Compound	Space group	System	experimental value	Method	Remark	Volume [Å³/atom]
As2SO2	C2, #5	+3% equibiaxial strain in (001)	-	r2SCAN+D3(BJ)	-	20.0
CaIrCoSi2	F222, #22	atomic ordering with I-4m2 symmetry	-	r2SCAN meta-GGA	-	15.8
Ru3Co2Al5	R-3m, #166	-	-	DFT (PBEsol)	-	12.5
OF2	P42/mnm	-	-	vdW-DF-cx	-	13.6
Pb3Sn2Se5	I4/mmm, #139	+1% equibiaxial strain in (001)	-	vdW-DF2	-	32.8
LiCd2InSe4	I-42m, #121	+1.5% equibiaxial strain in (001)	-	r2SCAN meta-GGA	-	27.9
SbAlO3	R3m	-	-	MACE-MPA-0 (machine-learned potential)	-	12.1
La8As4Sb3P	I4/mmm, #139	-	-	PET-OMat-S+D3(BJ) (machine-learned potential)	-	30.4
Ca2Cu2AsSb	Ama2, #40	-	-	PET-OMAD-S (machine-learned potential)	-	20.9
Zr3GeP	P-1	-	-	DFT (PBEsol)	-	19.4
MgLaNi2Ga2	P-3m1, #164	+1.6% equibiaxial strain in (0001)	-	vdW-DF-C09	-	18.0
Ti6RuTeSe	P-6, #174	-	-	DFT (PBEsol)	-	16.5
Sc5IrIn4	P4/mmm, #123	-	-	r2SCAN meta-GGA	-	21.2
BaCuSO	Pmmm, #47	-	-	vdW-DF3-opt2	-	20.0
Cs2TlAlCl6	P4/mmm, #123	-	-	DFT (PBEsol)	-	30.9
YCoC	P42/mmc, #131	-	-	r2SCAN meta-GGA	-	15.2
Mo6InSi	P4/mmm, #123	-	-	PET-OMAD-S (machine-learned potential)	-	15.4
CaC2	I4/mmm, #139	at 4 gigapascals	CaC2 (P-1) at ambient pressure: volume = 16.32 Å³/atom (diffraction)	PBEsol+D3(BJ)	-	14.1
MnCu5	Amm2, #38	-	-	r2SCAN meta-GGA	not the ground state	12.1
Sr2GaP2O8F2	P21/c	-0.75% biaxial strain in the (001) plane	-	DFT (PBEsol)	-	12.6
LaAu2	Cmmm	-	-	r2SCAN meta-GGA	-	24.2
ZrBi2	Pnma, #62	-	-	PET-OMat-S (machine-learned potential)	-	27.3
Bi2Te3O10	C2/c, #15	-2.25% equibiaxial strain in (001)	-	MACE-MPA-0 (machine-learned potential)	doubtful: it relaxed to a cell whose proportions differ from the given one's by over 8%	17.0
Sr2Au3AlGe4	P-4m2	-	-	r2SCAN meta-GGA	-	21.2
TiPtS2Se2	P-3m1, #164	-1.5% equibiaxial strain in (11-20)	-	rVV10	-	20.7
Mn2RuGa	P4/mmm	at 4 GPa	-	r2SCAN meta-GGA	-	13.4
KCrF6	R-3	spins parallel	-	SOGGA	-	14.1
KScBi2O6	R3, #146	50% unlike-species pairs, R3 ordering	-	r2SCAN meta-GGA	-	14.8
Cu3GaTe4	I-42m, #121	-	-	PET-OMat-S (machine-learned potential)	-	26.7
Sr2GeO4	P21/c	-	-	DFT (PBEsol)	-	14.8
MnCr2SiSe6	R3, #146	-	-	DFT (PBEsol)	-	19.3
SrLa2TiO6	R-3, #148	-	-	DFT (PBEsol)	-	14.5